First-principles data

Task: estimate the PBEsol result for ZnCs2Si [Cmcm].
Answer: theoretical band gap Eg 0.50 eV

Q: What does HSE06 give for Ru3Ta2 [Fmmm]?
A: The theoretical band gap Eg is 0.00 eV.

Task: estimate the HSE06 result for Ba2Mg2SeS3 [Pmm2].
Answer: theoretical band gap Eg 3.10 eV

Q: What does r²SCAN-L give for TiMnIrNi [Pmmm] (remark: not the ground state)?
A: The theoretical band gap Eg is 0.00 eV.

Q: What does HSE06 give for Pd5Pt [P4/mmm]?
A: The theoretical band gap Eg is 0.00 eV.

Q: What does HSE06 give for Cu4FeS4 [I-42m] (at 3 gigapascals)?
A: The theoretical band gap Eg is 0.00 eV.

Q: What does N12 give for scheelite NbLuO4?
A: The theoretical band gap Eg is 3.71 eV.

Task: estimate the HSE06 result for In2Al2AsBi3 [P-4m2].
Answer: theoretical band gap Eg 0.00 eV

Task: estimate the GW (G0W0@HSE06) result for NiAs-type BaO [P63/mmc].
Answer: theoretical band gap Eg 4.12 eV
In the lab, BaO (Fm-3m) shows a band gap of 3.95 eV.

Task: estimate the r²SCAN0 result for thortveitite-type In2Ge2O7 [C2/m] (+1.5% biaxial strain in the (001) plane).
Answer: theoretical band gap Eg 4.87 eV
Measurements on unstrained In2Ge2O7 (C2/m) find a band gap of 4.43 eV.

Q: What does r²SCAN-L give for Na2SiSeO6 [R3] (biaxially strained by +2.25% in the (11-20) plane)?
A: The theoretical band gap Eg is 2.72 eV.

Task: estimate the PBEsol+SOC result for RuNbK2O6 [Fm-3m].
Answer: theoretical band gap Eg 0.00 eV

Task: estimate the LDA result for Ba2CrNbSO5 [I4mm] (remark: not the ground state).
Answer: theoretical band gap Eg 0.65 eV

Task: estimate the HSEsol result for ZrSnBr6 [R-3].
Answer: theoretical band gap Eg 2.38 eV

Task: estimate the HSE06 result for Sn5In3Ag2Au2 [Fmm2].
Answer: theoretical band gap Eg 0.00 eV

Q: What does HSE06 give for AcAgPH [P4/nmm] (+3.6% [100]/[001] shear strain)?
A: The theoretical band gap Eg is 0.53 eV.